crystal & space group & system & functional & remark & result & lab value \\
\hline
Ge$_{4}$Sn$_{2}$S$_{3}$Te$_{3}$ & No. 156 & - & B1WC & - & calculated minimum direct energy gap 0.986 eV & - \\
In6AlPSb6 & Imm2 & on the lattice of Ga6AlPSb6 & HSE06 hybrid DFT & - & calculated minimum direct energy gap 0.504 eV & - \\
Cd$_{3}$SSe$_{2}$ & No. 156 & - & HSE12 & - & calculated minimum direct energy gap 1.846 eV & - \\
BiPtTlO$_{6}$ & No. 149 & - & HSE06 hybrid DFT & doubtful & calculated minimum direct energy gap 1.213 eV & - \\
SrRb$_{2}$F$_{2}$I$_{2}$ & No. 139 & - & DD-r2SCANH & - & calculated minimum direct energy gap 6.648 eV & - \\
SrH2 & P63/mmc & - & DSH & - & calculated minimum direct energy gap 4.715 eV & - \\
Cd7ZnS6Se2 & P3m1 & - & DFT-LDA & - & calculated minimum direct energy gap 0.513 eV & - \\
PdTl$_{2}$S$_{2}$ & No. 36 & in the K$_{2}$PdS$_{2}$ lattice & HSE06 hybrid DFT & - & calculated minimum direct energy gap 0.949 eV & - \\
beta-SnS & Cmcm & - & LDA (VWN) & - & calculated minimum direct energy gap 0.690 eV & SnS (alpha-SnS, orthorhombic Pnma): smallest direct gap = 1.39 eV (single crystal, 27 K, spectroscopic ellipsometry) \\
ordered Mg$_{0.25}$Cd$_{0.5}$Zn$_{0.25}$Te & No. 111 & - & DFT-LDA & - & calculated minimum direct energy gap 1.157 eV & - \\
hexaiodobenzene (periodobenzene) & - & -2.25% biaxial strain parallel to (001) & HSE06+D3 & - & calculated minimum direct energy gap 2.175 eV; harmonic average of the effective mass of holes over crystal directions 1.424 m_0 & - \\
MgZnTe2 & Pm & - & TPSSh & - & calculated minimum direct energy gap 2.404 eV & - \\
YLaNa$_{2}$S$_{4}$ & No. 10 & in the Na$_{2}$LaYSe$_{4}$ lattice & TPSSh & - & calculated minimum direct energy gap 3.412 eV & - \\
Ta$_{3}$YO$_{9}$ & No. 62 & in the LaTa$_{3}$O$_{9}$ lattice & HSE12 & - & calculated minimum direct energy gap 4.630 eV & - \\
t-zirconium(IV) oxide & - & sheared by +0.75% between the [001] and [110] axes & BLYP & - & calculated minimum direct energy gap 4.209 eV & ZrO2 (tetragonal, P42/nmc): smallest direct gap = 5.87 eV (film, nanostructure, 5 nm layers in Al2O3 nanolaminate, Al2O3 absorption subtracted, optical transmission and reflection) \\
AgLiC$_{2}$ & No. 187 & +1.5% biaxial strain parallel to (0001) & DFT-LDA & - & calculated minimum direct energy gap 2.289 eV & - \\
C$_{7}$H$_{6}$ClNO$_{2}$ & No. 2 & - & DD-r2SCANH & - & calculated minimum direct energy gap 6.466 eV & - \\
CS$_{2}$ (carbon bisulfide) & No. 136 & 3 GPa & r2SCAN+rVV10 & - & calculated minimum direct energy gap 2.586 eV & - \\
Sn$_{3}$MgC$_{4}$N$_{8}$ & No. 166 & - & LAK & - & calculated minimum direct energy gap 2.307 eV & - \\
C34H44 & P-1 & at 1 GPa & r2SCAN+D4 & - & calculated minimum direct energy gap 1.617 eV & - \\
ordered Ga$_{0.5}$Al$_{0.5}$As & No. 156 & in the GaAlP$_{2}$ lattice & r2SCAN+SOC & - & calculated minimum direct energy gap 1.563 eV & - \\
chalcopyrite-type CuPN$_{2}$ & - & ε$_{biax}$ = +1.6% in the (100) plane, all other strains zero & GW (G₀W₀@HSE06) & - & calculated minimum direct energy gap 3.747 eV & - \\
Ba2Ag2O2Se & Immm & - & M08-SO & - & calculated minimum direct energy gap 2.760 eV & - \\
C$_{18}$H$_{4}$I$_{4}$N$_{4}$S$_{4}$ & No. 2 & 2 GPa & HSE06+D3 & - & calculated minimum direct energy gap 2.085 eV; harmonic average of the effective mass of holes over crystal directions 2.382 m_0 & - \\
ordered LiVSe$_{1.5}$S$_{0.5}$ & No. 156 & - & r2SCAN meta-GGA & - & calculated minimum direct energy gap 0.406 eV & - \\
ordered AlP$_{0.4}$As$_{0.2}$Sb$_{0.4}$ & No. 119 & - & PBEsol+D3 & - & calculated minimum direct energy gap 0.722 eV & - \\
C2H3P & Cmc21 & - & HSE12 & - & calculated minimum direct energy gap 5.003 eV & - \\
ordered SnSe$_{0.5}$Te$_{0.5}$ & No. 8 & in the Pb$_{2}$SeTe lattice & B3LYP & - & calculated minimum direct energy gap 1.611 eV; 50th-percentile optical transition energy 3.329 eV & - \\
SiC (carborundum) & No. 82 & - & HSE06 hybrid DFT & - & calculated minimum direct energy gap 2.133 eV; harmonic average of the effective mass of holes over crystal directions 0.483 m_0 & SiC (cubic, F-43m): smallest direct gap = 6.0 eV (300 K); SiC (phase not stated): hole mass = 1 m_e \\
AgYBaSe$_{3}$ & No. 63 & +1% biaxial strain parallel to (001) & DFT (PBEsol) & - & calculated minimum direct energy gap 1.469 eV & - \\
Sc3BiTe5Se & P21/m & - & DFT-LDA & - & calculated minimum direct energy gap 0.428 eV & - \\
C$_{18}$H$_{10}$Cl$_{2}$O$_{2}$Se$_{2}$ & No. 2 & 1 GPa & DD-RSH-CAM & - & calculated minimum direct energy gap 2.567 eV & - \\